Computed values

1. Fe2O3 (R-3c), Ni substituting for Fe, 25% Ni: LDA (remark: doubtful) lattice constant a 4.717 Å, lattice constant c 12.93 Å, mean distance from the doped site to its 6 nearest neighbours 1.936 Å, change in volume per atom 0.790 %
2. Ga2Al2PSb3 (P-4m2): GGA-PBEsol lattice constant a 4.219 Å, lattice constant c 11.99 Å, density 4.589 g/cm³, mean distance to the nearest neighbour 2.566 Å, mean distance from P to its 4 nearest neighbours 2.454 Å
3. CoTiGe (P-62m, no. 189): GGA-PBE lattice constant a 6.175 Å, lattice constant c 3.759 Å, density 7.201 g/cm³, mean distance to the nearest neighbour 2.469 Å, mean distance from Ge to its 9 nearest neighbours 2.527 Å [lab value: a = 6.222, c = 3.727 Å (Fe2P type, hexagonal, X-ray diffraction)]
4. CuBe3 (C2/m, no. 12): LDA lattice constant a 7.848 Å, lattice constant b 2.663 Å, lattice constant c 7.101 Å
5. TiO2-II (Pbcn, no. 60), bismuth dopant on a titanium site (BiTi), 1 of 8 replaced: r²SCAN lattice constant a 4.621 Å, lattice constant b 5.603 Å, lattice constant c 4.993 Å, mean distance from the doped site to its 6 nearest neighbours 2.184 Å, change in volume per atom 4.947 %
6. NiTeSe (P3m1, no. 156): GGA-PBEsol lattice constant a 3.697 Å, lattice constant c 4.906 Å, density 7.587 g/cm³, mean distance to the nearest neighbour 2.457 Å, shortest distance between two atoms 2.421 Å [lab value: NiTeSe (kitkaite, P-3m1): density = 7.19 g/cm³ (from lattice constants, X-ray)]
7. Li3Ga2 (R-3m): GGA-PBEsol lattice constant a 4.342 Å, lattice constant c 13.79 Å [lab value: a = 4.367, c = 13.896 Å (diffraction)]
8. WNbSSe3 (P3m1, no. 156): PBE+D3(BJ) lattice constant a 3.321 Å, lattice constant c 12.46 Å
9. ordered W0.25Mo0.75 (R-3m, no. 166): GGA-PBE lattice constant a 8.958 Å, lattice constant c 2.746 Å, density 12.31 g/cm³, mean distance to the nearest neighbour 2.743 Å, shortest distance between two atoms 2.743 Å
10. CuPt-ordered InAlP2 (R3m): GGA-PBEsol lattice constant a 4.010 Å, lattice constant c 19.66 Å, density 3.708 g/cm³, mean distance to the nearest neighbour 2.408 Å, shortest distance between two atoms 2.355 Å
11. ordered InP0.5Sb0.5 (R3m, no. 160), germanium dopant on an indium site (GeIn) (next to 3 P and 1 Sb), 1 of 14 replaced: GGA-PBE lattice constant a 4.454 Å, lattice constant c 21.74 Å, mean distance from the doped site to its 4 nearest neighbours 2.613 Å, change in volume per atom -0.521 %
12. Cd4AgAuLi2 (R3m, no. 160): GGA-PBE lattice constant a 4.741 Å, lattice constant c 23.32 Å
13. Pt3TeS3Se2 (Cm, no. 8), indium dopant on a platinum site (InPt) (next to 3 S, 1 Se and 2 Te), 1 of 9 replaced: rev-vdW-DF2 lattice constant a 11.98 Å, lattice constant b 3.740 Å, lattice constant c 8.254 Å, mean distance from the doped site to its 6 nearest neighbours 2.729 Å, change in volume per atom 3.369 %
14. NbTaK2O6 (P4mm, no. 99): GGA-PBE lattice constant a 5.675 Å, lattice constant c 4.105 Å, density 5.627 g/cm³, mean distance to the nearest neighbour 2.121 Å, mean distance from K to its 12 nearest neighbours 2.860 Å
15. VPb2AlO6 (Amm2, no. 38): LDA lattice constant a 7.527 Å, lattice constant b 5.429 Å, lattice constant c 5.478 Å
16. MoWS2Se2 (P-6m2, no. 187), chromium dopant on a molybdenum site (CrMo), 1 of 4 replaced: PBE+D3(BJ) (remark: doubtful) lattice constant a 3.200 Å, lattice constant c 12.45 Å, mean distance from the doped site to its 6 nearest neighbours 2.439 Å, change in volume per atom -0.786 %
17. Sr2ScNbO6 (I4/m): GGA-PBE lattice constant a 5.705 Å, lattice constant c 8.208 Å
18. orthorhombic MgSiN2 (Pna2_1, no. 33), gallium dopant on a silicon site (GaSi), 1 of 8 replaced: GGA-PBEsol lattice constant a 5.341 Å, lattice constant b 6.485 Å, lattice constant c 5.019 Å, mean distance from the doped site to its 4 nearest neighbours 1.915 Å, change in volume per atom 1.970 %
19. CsBi2 (Fd-3m), Ge substituting for Bi, 1 in 16: GGA-PBEsol lattice constant a 9.561 Å, mean distance from the doped site to its 6 nearest neighbours 3.251 Å, change in volume per atom -1.790 %
20. BiSbSe2Te (R3m, no. 160): r²SCAN+D3(BJ) lattice constant a 4.174 Å, lattice constant c 29.67 Å [lab value: a = 4.16, c = 29.41 Å (powder XRD of crushed crystals)]
21. ordered CdSe0.625Te0.375 (Cm, no. 8), sulfur dopant on a selenium site (SSe) (site 1 of 5), 1 of 10 replaced: GGA-PBEsol lattice constant a 29.72 Å, lattice constant b 4.400 Å, lattice constant c 7.615 Å, mean distance from the doped site to its 4 nearest neighbours 2.568 Å, change in volume per atom -0.775 %
22. ordered Mg0.75Zn0.25S (P-1, no. 2): r²SCAN lattice constant a 3.650 Å, lattice constant b 6.318 Å, lattice constant c 6.327 Å, density 3.216 g/cm³, mean distance to the nearest neighbour 2.566 Å, mean distance from Zn to its 6 nearest neighbours 2.558 Å
23. Mg5ZnO6 (C2/m), Al substituting for Mg (site 3 of 3), 1 in 10: GGA-PBEsol lattice constant a 15.56 Å, lattice constant b 3.000 Å, lattice constant c 5.227 Å, mean distance from the doped site to its 6 nearest neighbours 1.999 Å, change in volume per atom 1.757 %
24. ordered Sn0.1Ge0.6Si0.3 (Cm, no. 8), boron dopant on a silicon site (BSi) (site 1 of 3), 1 of 9 replaced: GGA-PBEsol lattice constant a 13.24 Å, lattice constant b 3.934 Å, lattice constant c 9.769 Å, mean distance from the doped site to its 4 nearest neighbours 2.098 Å, change in volume per atom -3.125 %